Computed values

monoclinic MoPt₃S₈ (No. 12) / HSE06 (remark: not the ground state) / computed band gap: 0.00 eV
Pb3MgO (Pm-3m) / r2SCAN+rVV10 / computed band gap: 0.00 eV
monoclinic CdHgZn₂Se₄ (No. 6) / LMBJ / computed band gap: 1.62 eV
MgGeZnSe3 (P3m1), at 1 GPa / r2SCANh / computed band gap: 0.61 eV
tetragonal scandium niobate (ScNbO₄) (No. 115) / QSGW / computed band gap: 4.00 eV [measured: ScNbO4 (monoclinic wolframite-type, P2/c): band gap 4.8 eV (powder, UV-vis diffuse reflectance)]
tetragonal CuCoSe₂ (No. 115) / optB88-vdW (remark: not the ground state) / computed band gap: 0.00 eV
monoclinic Cu₂Tl₂SiGeSe₈ (No. 5), on the lattice of Cu2In2SiGeSe8 / PBEsol / computed band gap: 0.34 eV
orthorhombic AgCuAu₂Sn₂ (No. 71), +2% uniaxial strain along [100], other dimensions held / r2SCAN / computed band gap: 0.00 eV
monoclinic Hg₅ZnS₄TeSe (No. 6) / MN12-SX (remark: doubtful: the k-points may have missed a band edge, or a crossing of bands) / computed band gap: 0.21 eV
cubic TaRuPt₄ (No. 216) / HISS / computed band gap: 0.00 eV
orthorhombic TiVO₄ (No. 26), on the lattice of NbVO4 / LDA / computed band gap: 0.00 eV
tetragonal BeCd₃Te₄ (No. 121), +1.12% shear strain between [100] and [001] / HSE06 / computed band gap: 1.99 eV
orthorhombic Sr₉Cd₄Bi₉ (No. 55), +1% biaxial strain in the (010) plane / HSE06 / computed band gap: 0.00 eV
C3H3N7S3 (P-1), at 1.5 GPa / HSE06+D3 / computed band gap: 1.59 eV
tetragonal UFe₄C₄ (No. 87) / PBEsol / computed band gap: 0.00 eV
trigonal ordered Hf₀.₅Zr₀.₅Co₂ (No. 164) / HSE06 (remark: doubtful: the cell isn't fully relaxed) / computed band gap: 0.00 eV
orthorhombic ordered Rb₀.₅Cs₀.₅O₃ (No. 65) / rMS-RPBEl / computed band gap: 0.00 eV
Mo3Pd (Pm-3n) / r2SCAN / computed band gap: 0.00 eV
Ag2Fe3Ge (R-3m) / WC (remark: not the ground state) / computed band gap: 0.00 eV
hexagonal BaCaPH (No. 186) / evGW0@PBEsol / computed band gap: 2.88 eV
MnTiVTe4 (Cm) / HSE06 (remark: not the ground state; doubtful) / computed band gap: 0.00 eV
hexagonal WMo₂Se₆ (No. 187) / rev-vdW-DF2 / computed band gap: 0.90 eV
rhombohedral La₂CoAg (No. 166) / r2SCAN / computed band gap: 0.00 eV
orthorhombic ordered LaGe₀.₂₅Si₀.₇₅ (No. 25), -1.5% biaxial strain in the (001) plane / r2SCAN / computed band gap: 0.00 eV
trigonal TiAgAl₃ (No. 156), at 20 GPa / PBEsol+DMFT / computed band gap: 0.00 eV
orthorhombic FeTe₅ (No. 65) / rMS-RPBEl / computed band gap: 0.00 eV
orthorhombic carbon dioxide (CO₂) (No. 62) / DD-r2SCANH / computed band gap: 12.05 eV
monoclinic CdZrSi₂O₇ (No. 5), -4.5% uniaxial strain along [100], other dimensions held / PBEsol / computed band gap: 3.82 eV
Ge3Si6C (Imm2) / TASK / computed band gap: 0.42 eV
tetragonal Pd₅SnTe₂ (No. 139) / OFR2 / computed band gap: 0.00 eV
orthorhombic InMoN₂ (No. 25) / r2SCAN / computed band gap: 0.00 eV
C6H6S6 (P21/c), +2.4% uniaxial strain along [010] / r2SCAN+D3(BJ) / computed band gap: 2.54 eV